DFT results

When AuPt5 (Cmmm, no. 65) is calculated with r²SCAN, the N(E) within ~0.2 eV of EF is 1.287 states/eV per atom. We ran r²SCAN on MoNb2Ta3 (Cmmm, no. 65) and found that its heat of formation is -0.07 eV per atom. When In2CdSe2Te2 (C2, no. 5) is calculated with GGA-PBEsol (remark: doubtful), the static dielectric constant is 12.8. We ran SevenNet-0 (machine-learned potential) on antiperovskite Mg3NSb ((001) in-plane biaxial strain of +1.6%, no out-of-plane cell relaxation) and found that its strain energy per atom is 4.581 meV atom⁻¹ and its mean in-plane stress σ∥ (positive = tensile) is 2.637 GPa. We ran r²SCAN on InNiBa (P63/mmc, no. 194) and found that its volume is 28.9 A^3/atom. We ran GGA-PBEsol on Ta2Y2GeSi (P4mm, no. 99) and found that its lowest zone-centre optic mode frequency (negative when imaginary) is 116.0 cm-1, its phonon contribution to the basal-plane electrical resistivity at 300 K is 61.53 μΩ·cm, its phonon contribution to the c-axis resistivity at 300 K is 76.09 μΩ·cm, its dimensionless electron–phonon coupling λel-ph is 0.467 and its electron mean free path (EMFP) at 300 K is 2.852 nm. We ran GGA-PBEsol on hexagonal Na3Sb (P63/mmc) (at 2 GPa) and found that its theoretical E_gap is 0.65 eV. In the lab, Na3Sb (α, P63/mmc) at ambient pressure shows a band gap of 1.1 eV. We ran HSE on Ca2Ge3O8 (C2/m, no. 12) and found that its theoretical direct gap Eg,dir is 5.382 eV. When AlInZn3 (P63mc, no. 186) is calculated with DFT-LDA, the theoretical E_gap is 0.00 eV. When CoRh2Hf (P4/mmm, no. 123) is calculated with HSE, the heat of formation is -0.86 eV per atom. We ran r²SCAN on chalcopyrite CuInSe2 (I-42d) (+2.4% biaxial strain in the (110) plane, other dimensions held) and found that its strain energy per atom is 11.79 meV atom⁻¹ and its mean in-plane stress σ∥ (positive = tensile) is 3.041 GPa. When ordered Mg0.5Zn0.5Sr (P4/mmm, no. 123) is calculated with HSE, the lowest zone-centre optic mode frequency (negative when imaginary) is 76.24 cm-1. When Ni2TaZr3 (Fmm2, no. 42) is calculated with r²SCAN+rVV10, the volume is 17.3 A^3/atom. When Al5InAs6 (R3, no. 146) is calculated with PET-OMAD-S (machine-learned potential), the polycrystalline shear modulus in the Voigt-Reuss-Hill approximation is 33.39 GPa, the modulus of elasticity (Hill average) is 85.57 GPa, the stiffness matrix element C11 is 112.9 GPa, the stiffness matrix element C12 is 47.83 GPa, the stiffness matrix element C13 is 33.49 GPa and the stiffness matrix element C33 is 131.6 GPa. When AlCuSO (P2/m, no. 10) is calculated with LDA+U (remark: doubtful: it includes the strain energy of another functional's geometry), the formation energy referenced to the R-3m phases of CuAlO2 and CuAlS2 is 202.8 meV atom⁻¹. When Ni5Mn (Cmmm, no. 65) is calculated with AM05 (remark: doubtful: it includes the strain energy of another functional's geometry), the heat of formation is -0.03 eV per atom. When Ti2NiPt (P4mm) is calculated with v2-sregTM, the N(E) within ~0.2 eV of EF is 1.212 states/eV per atom and the ⟨vF⟩ is 2.395 10⁵ m/s. We ran MACE-MPA-0 (machine-learned potential) on RuCs2Br5Cl (I4mm, no. 107) and found that its polycrystalline shear modulus in the Voigt-Reuss-Hill approximation is 4.97 GPa, its modulus of elasticity (Hill average) is 12.90 GPa, its max. Γ phonon freq. (computed cell) is 256.5 cm-1, its Poisson's ratio (Voigt–Reuss–Hill average) is 0.299, its polycrystalline P-wave velocity is 2.068 km s⁻¹ and its shear sound speed (polycrystalline) is 1.108 km s⁻¹. When ordered YTe0.5Se0.5 (R3m, no. 160) (under uniaxial strain of -0.75% in the [11-20] direction) is calculated with GGA-PBEsol (remark: doubtful), the ⟨vF⟩ is 3.042 10⁵ m/s. We ran r²SCAN on In3Ga2As5 (R3m) (+3% biaxial strain in the (0001) plane, other dimensions held) and found that its lowest zone-centre optic mode frequency (negative when imaginary) is 35.47 cm-1. We ran r²SCAN on Zr2Ir3Ga2 (R-3m) and found that its N(E) within ~0.2 eV of EF is 0.260 states/eV per atom. We ran MGGAC on MoVSi2 (Pmm2, no. 25) (keeping the TiMoSi2 lattice) and found that its N(E) within ~0.2 eV of EF is 0.690 states/eV per atom and its ⟨vF⟩ is 4.392 10⁵ m/s. When Pb2HfZrO6 (P1) is calculated with GGA-PBEsol (remark: without LO-TO splitting), the highest optical phonon frequency at Γ is 772 cm-1. When Mg2CdZnS4 (R3m) is calculated with GGA-PBEsol, the heat of formation is -1.06 eV per atom. We ran PBE0 on HfCu2MgTe4 (I-42m, no. 121) and found that its theoretical direct gap Eg,dir is 2.476 eV. We ran GGA-PBEsol on KNa2ZnH5 (Immm) (-1% biaxial strain in the (001) plane) and found that its static dielectric constant is 14.0. When Al4GeO8 (C2/m, no. 12) (under uniaxial strain of +2% in the [100] direction) is calculated with r²SCAN, the strain energy per atom is 2.064 meV atom⁻¹ and the σ_uniaxial (tensile > 0) is 3.379 GPa. When CrO (P42/mmc, no. 131) is calculated with HSE (remark: not the ground state), the net spin moment is 2.00 Bohr magnetons per atom. We ran TM on Y4Te3Se3S (C2, no. 5) and found that its heat of formation is -1.69 eV per atom. When Ga4Cd3ZnMg4 (P-43m, no. 215) is calculated with MS-PBEl, the heat of formation is -0.02 eV per atom. We ran r²SCAN-L on Ti2Sn (P63/mmc) and found that its volume is 18.2 A^3/atom. In the lab, it shows a volume of 17.81 Å³/atom (diffraction). We ran GGA-PBEsol on In2NP (P3m1, no. 156) (under biaxial strain of +0.75% in the (0001) plane) (remark: without LO-TO splitting) and found that its highest optical phonon frequency at Γ is 523 cm-1.